Simulation summary

Crystal  Space group  Theory  Formation energy from the elements [eV per atom]  measured
Ag2Se  No. 63  HSE06  -0.17  Ag2Se (P212121): formation enthalpy = -42.8 kJ/mol (at 298 K, by solid-state galvanic cell measurements)
VHf2LiN4  No. 119  PBEsol  -1.45  -
Ta3SiC2S4  P-3m1  r2SCAN+rVV10  -0.85  -
Ir15Mo3Li2  No. 166  PBEsol  -0.21  -
BaNaSi2O6  No. 123  r2SCAN  -2.44  -
Ti3K4S14  No. 15  r2SCANh  -1.19  -
Ag6PdNa  No. 225  r2SCAN  -0.03  -
GaCsF3  No. 164  r2SCAN  -2.78  -
Ga2Sr2I  No. 194  r2SCAN+rVV10  -1.04  -
Mg2SrLi2Si2  No. 166  r2SCAN  -0.37  -
Nb2Sb3S4F  No. 187  vdW-DF-cx  -0.95  -
CdHg2Cl2F4  No. 164  r2SCAN+rVV10  -1.67  -
AlAuZn2Se4  No. 82  r2SCAN  -0.70  -
Al4Ru2Li5  No. 166  PBE  -0.33  -
Cu2ZrBr6  R-3  r2SCAN+D4  -1.02  -
ZrRhBi  F-43m  r2SCAN+rVV10  -0.84  -
Rh3InGeSe2  R-3m  r2SCAN  -0.42  -
Rh2YB2  No. 139  PBE  -0.68  -
SbSeBr  No. 62  HSE06  -0.47  -
ThCeN2Te  No. 156  r2SCAN  -1.85  -
Tl2BaW2O8  R-3m  r2SCAN  -2.26  -
CuBaH  No. 166  r2SCAN+rVV10  -0.23  -
NbTiYO6  No. 14  LDA  -3.49  -
Cd2CaP2  No. 164  r2SCAN  -0.72  -
ScBiF6  No. 148  r2SCAN  -3.37  -
Sc3Ru2Ge3  Cmcm  PBEsol  -0.79  -
W4SrNa3O7N5  No. 1  r2SCAN  -1.69  -
BaSrSnO4  I4mm  HSE06  -2.40  -
KB3O5  C2  r2SCAN+rVV10  -2.56  K2B6O10 (phase not stated): formation enthalpy = -1107.4 kcal/mol (polycrystal, 298 K, solution calorimetry)
Al2ZnLi2O5  No. 4  r2SCAN  -2.68  -
PdNb2  No. 164  r2SCAN  0.06  -
Cu2LaTl3Se4  No. 12  r2SCAN+rVV10  -0.81  -